Simulation summary

[MACE-MPA-0 (machine-learned potential)] Ir₁₀ReMn [C2/m, no. 12]: bulk modulus = 362 GPa
[PET-OMat-S (machine-learned potential)] Sn₂Ru [I4/mcm, no. 140]: volume = 20.1 Å³/atom; vs experimental value: volume 19.37 Å³/atom (diffraction)